DFT results

Calculations on CsCl-type PdMg with GGA-PBE yield a bulk modulus of 95 GPa.

Calculations on Ti2PdPtGe4 (Pm) with PET-OMat-S (machine-learned potential) yield a bulk modulus of 116 GPa.

With HSE06@PBE, we obtain for CdZnCl4 (P2/m) a computed smallest direct gap of 5.025 eV.

As measured, NaNO2 (Imm2) has an optical gap of 3.14 eV (single crystal, 298 K, approximate, optical absorption edge). With GW (G0W0@PBE), we obtain for ferroelectric NaNO2 a computed smallest direct gap of 6.750 eV.

With GGA-PBEsol, we obtain for La2TiGaO6 (P4/mmm) (at 20 GPa) a change in volume of -8.148 %.

With GGA-PBEsol, we obtain for Nb2ZrN3 (P-3m1) (2 GPa) a volume of 11 Å³/atom.

Experimentally, Co (Fm-3m) has a volume of 11.13 Å³/atom (diffraction). With DFT-LDA, we obtain for Co (Fm-3m) a volume of 10 Å³/atom.

With GGA-PBEsol, we obtain for Zn2CdP2 (P-42m) (15 GPa) a lattice constant a of 5.470 Å, a lattice constant c of 5.629 Å, a density of 6.017 g/cm³, a mean distance to the nearest neighbour of 2.360 Å, a shortest distance from Cd to its first shell of neighbours of 2.495 Å and a longest distance from Cd to its first shell of neighbours of 2.814 Å.